crystal  symmetry  case  method  remark  result  measured
SnGeSeTe  #160  neutral germanium vacancy, 28-site supercell  PBEsol  -  computed widest gap near the Fermi level 0.314 eV; computed gap between filled and empty levels 0.000 eV  -
alpha-tin  -  (001) surface, film thickness: 16.4 Å, termination: H  PBEsol  -  electron affinity 4.48 eV  -
W2MoS4Se2  #8  -  PBE  doubtful: it includes the strain energy of another functional's geometry  formation energy -0.77 eV per atom  -
HfSnS2Se2  P2/m  sheet, 1 layer  LDA  doubtful  density of states within about 0.2 eV of the Fermi level 0.169 states/eV per atom  -
TiPtSe3Te  Cm  sheet, 4 layers  rev-vdW-DF2  doubtful  work function 4.64 eV  -
wurtzite AlN  P63mc  (10-10) surface, 10.8 Å film  PBE  -  ionization potential 5.64 eV  AlN (P63mc): ionisation energy 9.5 eV (air-exposed epitaxial film, unchanged after sputter and anneal, synchrotron ARUPS)
Hf2CoPt3Si4  #8  -  PET-OMat-S (machine-learned potential)  -  volume 15.3 Å³ per atom  -
Fe2Co3PtNi2  #160  -  PBE  -  computed band gap 0.00 eV  -
CoNiGe2Si2  #160  (11-20) surface, 7.8 Å thin film  r2SCAN  -  work function 4.97 eV  -
Co3Ni2Si10  P-1  Fe substituting for Ni, 1 in 4  LDA  -  density of states within about 0.4 eV of the Fermi level 0.281 states/eV per atom  -
wurtzite tin carbide  -  (11-20) surface, film thickness: 5.3 Å, termination: H  PBE0@PBE  -  electron affinity 1.28 eV  -
Nb4CN3  #8  neutral niobium vacancy (next to 1 C and 5 N), 24-site supercell  PBE  -  mean outward shift of the defect site's first shell of neighbours 0.150 Å; largest shift of a host atom 0.187 Å  -
CdSiBi2  #122  (110) surface, 11.5 Å thin film  HSEsol  -  electron affinity 4.10 eV  -
CdH2O2  -  nitrogen incorporated on the oxygen sublattice in a sheet, substituted fraction x = 1/14  r2SCAN  -  computed widest gap near the Fermi level 1.971 eV; computed gap between filled and empty levels 0.000 eV  -
In4TeSeS2  #8  sheet, 2 ML  PBE+D3(BJ)  -  mean distance to the nearest neighbour 2.597 Å; height between the outermost atoms 14.06 Å; mean spacing of the layers 8.423 Å  -
zinc-blende InP  F-43m  Pb substituting for In, 1 in 27  LDA  doubtful  net spin moment of the cell 0.498 μB; largest spin moment on one atom 0.053 μB  -
In4AlAs5  #160  (11-20) surface, 8.5 Å thin film  PET-MAD-S 1.6 (machine-learned potential)  -  surface energy 0.59 J/m²  -
Sb2AsNF  #12  -  PET-MAD-S 1.6 (machine-learned potential)  -  bulk modulus 23 GPa  -
MgZnO2  #26  (010) surface, 5.7 Å thin film  PBE  -  surface energy 0.85 J/m²  -
trititanium aluminide  #194  hafnium incorporated on the titanium sublattice, substituted fraction x = 1/18  revPBE  -  computed gap between filled and empty levels 0.000 eV  -
LiSbTe2  #164  (11-20) surface, 8.5 Å thin film  r2SCAN+rVV10  -  ionization potential 4.83 eV  -
HfTiN2  #10  lead incorporated on the titanium sublattice (site 2 of 2), substituted fraction x = 1/6  WC  doubtful: it includes the strain energy of another functional's geometry  substitution energy 7.89 eV  -
CoAl6  C2/m  (100) surface, 4.3 Å film  MACE-MPA-0 (machine-learned potential)  -  surface energy 1.10 J/m²  -
ε-gallium(II) telluride  -  -  rev-vdW-DF2  -  lattice constant a 4.109 Å; lattice constant c 16.77 Å; density 5.344 g/cm³; mean distance to the nearest neighbour 2.572 Å; mean spacing of the layers 8.386 Å  GaTe (monoclinic, C2/m): density 5.44 g/cm³
rock-salt potassium fluoride  -  (001) surface, 8.1 Å thin film  PBE  -  surface energy 0.18 J/m²  -
copper indium telluride  #12  (010) surface, 4.1 Å thin film  PBE  -  surface energy 0.07 J/m²  -
SnGeSb2Te5  #8  (010) surface, 6.2 Å thin film  PBE  -  surface energy 0.08 J/m²  -
ZrTiSe4  P2/m  sheet, 1 layer  PBE  doubtful  density of states within about 0.2 eV of the Fermi level 0.169 states/eV per atom  -
B20 manganese monosilicide  -  -  MACE-MPA-0 (machine-learned potential)  -  volume 11.8 Å³ per atom  volume 11.84 Å³/atom (diffraction)
In2GaNAs2  #44  (100) surface, 3.9 Å thin film  WC  -  ionization potential 5.28 eV  -
Bi2Sb2SeSTe4  Cm  -  HSE06  doubtful: it includes the strain energy of another functional's geometry  energy of mixing from BiSbSeTe2 and BiSbSTe2 in the Cm structure 3.932 meV/atom  -
cesium hexafluorozirconate  #164  (10-10) surface, 5.4 Å thin film  LDA  -  electron affinity 0.85 eV  -